Computed values

TiW2O8 in P-3m1 (in the ZrW2O8 lattice) was studied in HSE06+D3, where its mean distance to the nearest neighbour equals 1.790 Å and its mean distance from the Ti site to its 6 nearest neighbours equals 1.973 Å.

ZrTiTe4 in P2/m (uniaxial strain ∥ [001]: +2%, transverse dimensions constant) was studied in r2SCAN+D3(BJ), where its mean distance to the nearest neighbour equals 2.815 Å, its shortest distance from Ti to its first shell of neighbours equals 2.790 Å and its longest distance from Ti to its first shell of neighbours equals 2.815 Å.

C2H5O3Re in P21/c was studied in SCAN (remark: doubtful), where its mean electron mass equals 6.95 electron masses.

Within PET-OMat-S (machine-learned potential), Mn4CuAl5 in P4/mmm (remark: without LO-TO splitting) is found to have a top optical phonon of 328 cm⁻¹.

Fe4PdPtB4 in P4/m (NSP calculation) was studied in PBEsol, where its lattice constant a equals 5.454 Å, its lattice constant c equals 3.095 Å, its density equals 10.25 g/cm³ and its mean distance to the nearest neighbour equals 2.005 Å.

Al2Se3 in I41md was studied in HSE06, where its lattice constant a equals 7.087 Å, its lattice constant c equals 11.10 Å, its density equals 3.465 g/cm³ and its mean distance to the nearest neighbour equals 2.368 Å. In experiments on Al2Se3 (defect wurtzite, P63mc), the density is 3.91 g/cm³.

Within HSE06, CdSc2O4 in P-42m is found to have a density of 3.784 g/cm³, a mean distance to the nearest neighbour of 2.021 Å, a lattice constant a of 4.810 Å, a lattice constant c of 5.051 Å and a mean distance from the Sc site to its 4 nearest neighbours of 1.991 Å.

Within LDA, Zn8S6TeSe in Pm (remark: doubtful: it includes the strain energy of another functional's geometry) is found to have an energy of formation of -0.78 eV per atom.

Within r2SCAN, HfV2Ta6C6 in Immm (-3.6% biaxial strain in the (010) plane) (remark: doubtful: the average over energy may be far from the value at the Fermi level itself, and can even change the other way) is found to have a density of states within about 0.4 eV of the Fermi level of 0.413 states/eV per atom.

Rh2Mg2Sn in P-3m1 was studied in r2SCAN+SOC, where its volume equals 18.4 Å³ per atom.

Li2SnSTe2 in P3m1 was studied in PBEsol, where its energy of formation equals -0.58 eV per atom.

LaPt4Si in Cmmm was studied in LDA, where its density of states within about 0.2 eV of the Fermi level equals 0.445 states/eV per atom.

Within revTPSS, PbS in R3m is found to have a calculated smallest direct gap of 1.751 eV. In experiments on PbS (rocksalt, Fm-3m), the smallest direct gap is 0.41 eV (300 K).

Rb4KNaAs2 in P-6m2 was studied in PET-OMAD-S (machine-learned potential), where its volume equals 37.4 Å³ per atom.

Within r2SCAN, PdSn3 in Pmmn is found to have a volume of 23.4 Å³ per atom. Experimentally, PdSn3 (Cmce) has a volume of 22.60 Å³/atom (diffraction).

In3BNAs3 in Cm was studied in r2SCAN (remark: doubtful: the result may have an error that comes from the set-up or the analysis), where its mean distance from the In site to its first shell of neighbours equals 2.482 Å.